First-principles data

* HfZrTi2S8 (No. 12), 2D sheet, 2-layer slab: r2SCAN+D3(BJ) (remark: doubtful) CBM effective mass 0.50 m0
* Ag3InSn2 (No. 63): PET-MAD-S 1.6 (machine-learned potential) G_H 16.46 GPa, VRH-averaged elastic modulus E 44.92 GPa, Poisson's ratio ν_H in the Hill approximation 0.364, longitudinal wave speed c_L in a polycrystal 3.041 km/s, transverse elastic wave velocity in the polycrystal 1.404 km/s, θ_D from the mean sound velocity 167.0 K
* SrAlGa5 (P4mm): MACE-MPA-0 (machine-learned potential) enthalpy of formation -0.2 eV per atom
* CrPS4 (No. 12), 2D sheet, 2-layer slab: r2SCAN+rVV10 nearest-neighbor distance averaged over all atoms 2.099 Å, thickness t measured between outermost atomic centres 9.875 Å, mean interlayer d-spacing 6.179 Å
* Ga2TeS (No. 186), 2D sheet, 2-layer slab: r2SCAN+D3(BJ) (remark: doubtful) valence band maximum below the vacuum level 4.5 eV
* Nb4Ru8LiIn3 (No. 221): optPBE-vdW average DOS within approximately ±0.4 eV of the Fermi level 0.615 states/eV per atom, alloy formation enthalpy from the Fm-3m parent compounds NbRu2Li and NbRu2In 15.12 meV per atom
* Ag4Cu (No. 15): DFT-r2SCAN mean atomic volume 16 Å^3/atom
* Nb2PtPd9 (No. 123), neutral Pd-site vacancy (site 3 of 4), 24-atom supercell: M11-L average DOS within approximately ±0.4 eV of the Fermi level 0.800 states/eV per atom
* LiSnAs(10-11) slab (No. 166), d_slab = 10.8 Å: DFT (LDA) EA 3.3 eV
* TiVO4(110) slab (No. 51), d_slab = 4.0 Å: DFT-PBEsol magnetic moment 0.1 μ_B/atom
* GeSe2 (No. 122), Bi at the Ge position, 1 out of 16: DFT-PBEsol (remark: doubtful: the moment doesn't fit the electron count, so bands are partly filled on this k-mesh) total magnetization of the cell 0.750 μ_B, largest single-site spin moment (m_max) 0.089 μ_B
* SnAs (R3m): DFT (LDA) enthalpy of formation 0.0 eV per atom
* V2W2BC3 (No. 8): DFT (LDA) average DOS within approximately ±0.4 eV of the Fermi level 0.514 states/eV per atom
* PdNi4, (100) film, about 7 Å thick ({211} on the underlying cubic axes): DFT-r2SCAN calculated band gap 0.0 eV
* Pd2Ge2S4TeSe (No. 8): vdW-DF-cx mean atomic volume 23 Å^3/atom
* HfAg(001) slab (No. 129), d_slab = 19.6 Å: DFT-PBEsol workfunction 4.3 eV
* Sr6PdZn (No. 163): DFT-HSE06 average DOS within approximately ±0.4 eV of the Fermi level 0.770 states/eV per atom
* SnGe2SeTe2(010) slab (No. 8), d_slab = 8.4 Å: optB86b-vdW EA 4.3 eV
* Pd3Ag8(001) slab (No. 12), d_slab = 9.8 Å: DFT-PBEsol surface energy γ 1.5 J/m2
* Hf2ZrTaS8 (C2/m): HISS+SOC average DOS within approximately ±0.4 eV of the Fermi level 0.271 states/eV per atom
* Cs2UBr6 (No. 225): DFT-r2SCAN largest single-site spin moment (m_max) 2.128 μ_B
* Pd2SeS3 (No. 4): rVV10 enthalpy of formation -0.3 eV per atom
* Ag3AuSn4 (No. 64): SevenNet-l3i5 (machine-learned potential) enthalpy of formation 0.0 eV per atom
* SnTiO3 (No. 6): DFT (LDA) calculated widest band gap in the vicinity of the Fermi level 0.945 eV, calculated energy gap between occupied and unoccupied states 0.945 eV; vs experimental value: SnTiO3 (R-3): band gap 1.82 eV (powder, diffuse reflectance)
* NaLuO2 (I41/amd): optB88-vdW calculated band gap 3.9 eV
* HfMoN (P3m1), neutral Mo vacancy, 27-atom cell, from the pure elements: PET-OMAD-S (machine-learned potential) defect formation energy 1.9 eV
* Pb2SnS2Te(10-10) slab (No. 164), d_slab = 14.8 Å: DFT-PBEsol surface energy γ 0.3 J/m2
* Mn2Ge (No. 194): DFT-r2SCAN unit cell dimension a 4.246 Å, c-axis lattice parameter 5.288 Å
* GeSb3Se6 (No. 1), Bi at the Sb position (site 2 of 3), 1 out of 9: vdW-DF2 (remark: doubtful: it includes the strain energy of another functional's geometry) substitutional energy 0.5 eV
* Ta2NbWC3 (No. 160): PET-MAD-S 1.6 (machine-learned potential) G_H 109.9 GPa, VRH-averaged elastic modulus E 289.5 GPa, elastic constant C11 447.3 GPa, elastic constant C12 146.8 GPa, elastic constant C13 183.2 GPa, elastic constant C33 449.8 GPa
* Ca6S5 (C2/m): DFT-PBEsol (remark: without LO-TO splitting) top zone-centre optical mode 264 cm-1
* Zr2TiCo2Si3 (No. 36): BEEF-vdW average DOS within approximately ±0.4 eV of the Fermi level 0.798 states/eV per atom